Computed values

According to DFT-r2SCAN, tetragonal Mg5Pt6Tl intermetallic [P4/mmm] has a volume of 16.1 Å^3/atom. According to r2SCAN+rVV10, monoclinic Rb3(SH)2(SeH) [P21/c] has a volume of 26.5 Å^3/atom. According to DFT-PBEsol, orthorhombic zirconium nickel arsenide ZrNiAs [Pnma] has a volume of 15.0 Å^3/atom. According to DFT-r2SCAN, MgGa2SnN4 [I-42m] has a volume of 12.6 Å^3/atom. According to DFT-r2SCAN, monoclinic Ca3HfSi2O9 [P21/c] has a volume of 13.0 Å^3/atom. Measurements on it find a volume of 12.97 Å³/atom (diffraction). According to r2SCAN+U, AlTi15O32 [Cm] has a volume of 11.4 Å^3/atom. According to DFT-r2SCAN, rhombohedral ruthenium iridium silicide Ru3IrSi4 [R3] has a volume of 13.2 Å^3/atom. According to DFT-HSE06, orthorhombic cesium magnesium oxide Cs2Mg3O4 [Ibam] has a volume of 17.6 Å^3/atom. According to DFT-r2SCAN, tetragonal LaOF [P4/nmm] has a volume of 16.1 Å^3/atom. Measurements on it find a volume of 16.32 Å³/atom (diffraction). At the HSE06+D3 level, rhombohedral zinc beryllium telluride ZnBeTe2 [R3m] shows a volume of 24.4 Å^3/atom. According to DFT-r2SCAN, trigonal La6MgAl3AsSe13 [P3] has a volume of 26.4 Å^3/atom. According to DFT-HSE06, orthorhombic Li2CuAlSiS5 [C2221] has a volume of 19.0 Å^3/atom. According to DFT-r2SCAN, monoclinic S4O11 [P21] has a volume of 15.3 Å^3/atom. At the r2SCAN+rVV10 level, monoclinic NbSe3Br [C2/m] shows a volume of 26.8 Å^3/atom. At the DFT-HSE06 level, 10H-SiC [P3m1] shows a volume of 10.3 Å^3/atom. As measured, it has a volume of 10.34 Å³/atom (diffraction). At the DFT-r2SCAN level, tetragonal Fe5Sn7 intermetallic [I4mm] shows a volume of 19.5 Å^3/atom. At the DFT-r2SCAN level, orthorhombic CuBi intermetallic [Pmma] shows a volume of 22.5 Å^3/atom. According to DFT-r2SCAN, tetragonal potassium zirconium telluride KZr3Te2 [P4/mmm] has a volume of 26.5 Å^3/atom. According to HSE06+D3, LuAlTe3 [Pnma] has a volume of 31.9 Å^3/atom. At the DFT-r2SCAN level, orthorhombic LaPtAu intermetallic [Pmma] shows a volume of 22.8 Å^3/atom. According to HSEsol, chalcopyrite CdSiAs2 [I-42d] has a volume of 23.3 Å^3/atom. According to r2SCAN+rVV10, monoclinic Sc6O5F8 [Cm] has a volume of 16.2 Å^3/atom. According to DFT-r2SCAN, orthorhombic lead hafnium oxide Pb2HfO6 [Pbcn] has a volume of 13.2 Å^3/atom. According to DFT-PBEsol, orthorhombic CaPbGeO4 [Pnma] has a volume of 15.8 Å^3/atom. According to r2SCAN+rVV10, trigonal KGa5Ge3Si12Se4 [P-3m1] has a volume of 23.2 Å^3/atom. At the DFT-r2SCAN level, Ti3N2 [R-3c] shows a volume of 11.1 Å^3/atom. According to DFT-r2SCAN, tetragonal strontium tungsten molybdenum oxide Sr2WMoO8 [I-4] has a volume of 14.7 Å^3/atom. According to DFT-HSE06, Ag4SnGe3P4H12I12 [P1] has a volume of 29.5 Å^3/atom. At the DFT-PBEsol level, orthorhombic sodium gallium tungsten nitride Na3GaWN4 [Pnna] shows a volume of 15.0 Å^3/atom. At the r2SCAN+U level, PdTa12Mo11O48 [Fmmm] shows a volume of 12.0 Å^3/atom. According to DFT-r2SCAN, Na6LiAl3Ge2O12 [Pc] has a volume of 12.6 Å^3/atom. At the DFT-r2SCAN level, cubic ScIr7 intermetallic [Fm-3m] shows a volume of 14.5 Å^3/atom.